DFT results

formula  space group  case  method  result  expt.
Y2SnTiO6  R32  -  DFT-PBEsol  density 5.091 g/cm³; mean distance to the nearest neighbour 2.028 Å; lattice constant a 5.791 Å; lattice constant c 14.84 Å; mean distance from the Sn site to its 3 nearest neighbours 2.253 Å  -
CoGeMnNi  F-43m  -  DFT-PBE  density 8.404 g/cm³; mean distance to the nearest neighbour 2.506 Å; lattice constant a 5.787 Å; mean distance from the Ge site to its 8 nearest neighbours 2.506 Å  -
AlAuCs2I6  P4/mmm  -  DFT (r2SCAN)  density 5.224 g/cm³; mean distance to the nearest neighbour 3.057 Å; lattice constant a 5.767 Å; lattice constant c 11.96 Å; mean distance from the Al site to its 6 nearest neighbours 2.816 Å  -
thortveitite-type Ge2In2O7  -  -  DFT-PBE  density 5.448 g/cm³; mean distance to the nearest neighbour 1.838 Å; lattice constant a 6.764 Å; lattice constant b 8.973 Å; lattice constant c 5.009 Å; β of the conventional cell 102.5 °  a = 6.647, b = 8.773, c = 4.918 Å (300 K, X-ray diffraction, on the paper's own axes)
GaInP2  P3m1  -  DFT-PBE  density 4.332 g/cm³; mean distance to the nearest neighbour 2.446 Å; lattice constant a 4.041 Å; lattice constant c 20.04 Å; mean distance from the P site to its 4 nearest neighbours 2.486 Å  -
Sn2TiZrO6  P4/mmm  -  DFT (r2SCAN)  density 5.967 g/cm³; mean distance to the nearest neighbour 2.150 Å; lattice constant a 5.688 Å; lattice constant c 4.064 Å; mean distance from the Sn site to its 12 nearest neighbours 2.854 Å  -
CdHg5Se6  Pm  -  DFT-PBE  density 7.203 g/cm³; mean distance to the nearest neighbour 2.701 Å; lattice constant a 7.646 Å; lattice constant b 4.427 Å; lattice constant c 10.82 Å; β of the conventional cell 90.15 °  -
GaP  P-6m2  -  DFT-PBEsol  density 4.904 g/cm³; mean distance to the nearest neighbour 2.577 Å; lattice constant a 3.555 Å; lattice constant c 3.116 Å; shortest distance from Ga to another atom 2.577 Å  GaP (F-43m): density 4.13 g/cm³ (theoretical density)
Se3TeWZr  P3m1  -  PBE+D3(BJ)  density 7.817 g/cm³; mean distance to the nearest neighbour 2.648 Å; lattice constant a 3.434 Å; lattice constant c 13.30 Å; mean distance from the Zr site to its 6 nearest neighbours 2.781 Å  -
InLiO  P4/mmm  -  DFT-PBE  density 5.528 g/cm³; mean distance to the nearest neighbour 2.180 Å; lattice constant a 3.028 Å; lattice constant c 4.513 Å; mean distance from the Li site to its 2 nearest neighbours 2.141 Å  -
HfNb2O8Zr  C222  -  DFT-PBEsol  density 5.989 g/cm³; mean distance to the nearest neighbour 2.041 Å; lattice constant a 5.644 Å; lattice constant b 10.15 Å; lattice constant c 5.647 Å; mean distance from the Nb site to its 6 nearest neighbours 2.042 Å  -
S8Sn2TaW  Pmm2  -  r2SCAN+D3(BJ)  density 5.571 g/cm³; mean distance to the nearest neighbour 2.469 Å; lattice constant a 3.418 Å; lattice constant b 12.06 Å; lattice constant c 6.210 Å; mean distance from the W site to its 6 nearest neighbours 2.421 Å  -
AlCoMoTi  F-43m  -  DFT-PBE  density 6.579 g/cm³; mean distance to the nearest neighbour 2.660 Å; lattice constant a 6.144 Å; mean distance from the Co site to its 8 nearest neighbours 2.660 Å  -
Bi2FeO6Ti  Amm2  -  DFT-PBE  density 6.552 g/cm³; mean distance to the nearest neighbour 1.936 Å; lattice constant a 7.160 Å; lattice constant b 6.321 Å; lattice constant c 6.918 Å; mean distance from the Ti site to its 6 nearest neighbours 2.222 Å  -
PtSe4W  P2/m  -  rev-vdW-DF2  density 8.920 g/cm³; mean distance to the nearest neighbour 2.542 Å; lattice constant a 5.552 Å; lattice constant b 3.546 Å; lattice constant c 6.574 Å; β of the conventional cell 91.81 °  -
Hf2O9Pb3Zr  P4/mmm  -  DFT-PBEsol  density 9.563 g/cm³; mean distance to the nearest neighbour 2.232 Å; lattice constant a 4.126 Å; lattice constant c 12.38 Å; mean distance from the Pb site to its 12 nearest neighbours 2.918 Å  -
Co3NRu  C2  -  DFT-PBE  density 8.763 g/cm³; mean distance to the nearest neighbour 1.875 Å; lattice constant a 6.905 Å; lattice constant b 7.265 Å; lattice constant c 4.417 Å; β of the conventional cell 93.32 °  -
AgCl2Na  R-3m  -  DFT-PBEsol  density 3.979 g/cm³; mean distance to the nearest neighbour 2.748 Å; lattice constant a 3.959 Å; lattice constant c 18.61 Å; mean distance from the Na site to its 6 nearest neighbours 2.791 Å  -
cubic O3SrTi  -  -1% [110] uniaxial strain  DFT-PBEsol  density 5.198 g/cm³; mean distance to the nearest neighbour 2.098 Å; shortest distance from O to its first shell of neighbours 1.938 Å; longest distance from O to its first shell of neighbours 1.950 Å; mean transverse strain 0.249 %  unstrained O3SrTi (Pm-3m): density 5.122 g/cm³ (293 K)
Ge3Pb2Sn7  P3m1  -  DFT-PBE  density 5.899 g/cm³; mean distance to the nearest neighbour 2.760 Å; lattice constant a 4.582 Å; lattice constant c 22.66 Å; mean distance from the Pb site to its first shell of neighbours 2.865 Å  -
Al2N5Sc2Y  R3m  ordered R3m structure with 10% unlike-atom pairs  DFT-PBEsol  density 4.724 g/cm³; mean distance to the nearest neighbour 2.183 Å; lattice constant a 3.112 Å; lattice constant c 76.14 Å  -
Ni5CoSi2Ge  Amm2  -  DFT-PBEsol  density 8.140 g/cm³; mean distance to the nearest neighbour 2.331 Å; lattice constant a 2.704 Å; lattice constant b 11.21 Å; lattice constant c 6.481 Å; mean distance from the Ni site to its first shell of neighbours 2.496 Å  -
Al2Cu2S3Se  C2  -  DFT-PBEsol  density 3.905 g/cm³; mean distance to the nearest neighbour 2.289 Å; lattice constant b 5.343 Å; lattice constant c 5.340 Å; β of the conventional cell 116.5 °  -
BIn3N6Sc2  Cm  -  DFT-PBE  density 5.675 g/cm³; mean distance to the nearest neighbour 1.987 Å; lattice constant a 17.17 Å; lattice constant b 3.101 Å; lattice constant c 6.072 Å; β of the conventional cell 106.7 °  -